Calculations on S4 Se4 V5 (space group C2/m) with r2SCAN meta-GGA yield a calculated smallest direct gap of 0.23 eV.
Calculations on Er1 Sc2 Te6 Tl3 (space group C2/m) with HSE06 hybrid DFT (remark: 4f levels left out) yield a calculated smallest direct gap of 1.16 eV.
Calculations on potassium vanadium trioxide (KVO3) (space group Pbcm) with HSE06 hybrid DFT yield a calculated smallest direct gap of 4.65 eV and a calculated band gap with SOC of 4.65 eV. When it is measured, the band gap is 3.1 eV (powder, 295 K, diffuse reflectance).
With HSE06 hybrid DFT, we obtain for Cd1 H6 La1 Re1 (space group F-43m) a calculated smallest direct gap of 3.01 eV, a calculated band gap with SOC of 2.42 eV and a calculated SOC-corrected minimum direct gap of 2.78 eV.
Calculations on Cl4 Co1 Pd1 (space group C2/c) with HSE06 hybrid DFT yield a calculated smallest direct gap of 2.83 eV.
Calculations on Ni1 O6 Pt1 Sr2 (space group C2/m) with HSE06 hybrid DFT yield a calculated smallest direct gap of 0.68 eV.
Calculations on H-neodymium borate with GW (G0W0 from r²SCAN) (remark: 4f levels left out) yield a calculated smallest direct gap of 7.89 eV, a Z_VBM of 0.79 and a Z(CBM) of 0.85.
Calculations on Ba2SrCaTe4 (space group P2/m) with HSE06 hybrid DFT yield a calculated smallest direct gap of 2.24 eV, a calculated band gap with SOC of 1.94 eV and a calculated SOC-corrected minimum direct gap of 1.96 eV.
With HSE06 hybrid DFT, we obtain for Ba6 N2 Te3 (space group R-3c) a calculated smallest direct gap of 2.45 eV, a calculated band gap with SOC of 2.32 eV and a calculated SOC-corrected minimum direct gap of 2.35 eV.
With r²SCAN+rVV10, we obtain for C4H6BCrF5N2 (space group C2/c) a calculated smallest direct gap of 2.03 eV.
With HSE06 hybrid DFT, we obtain for sekaninaite (Fe2Al4Si5O18) a calculated smallest direct gap of 4.16 eV.
With HSE06 hybrid DFT, we obtain for Ba1 Mg1 S4 Sn1 (space group Fdd2) a calculated smallest direct gap of 3.69 eV, a calculated band gap with SOC of 3.66 eV and a calculated SOC-corrected minimum direct gap of 3.66 eV.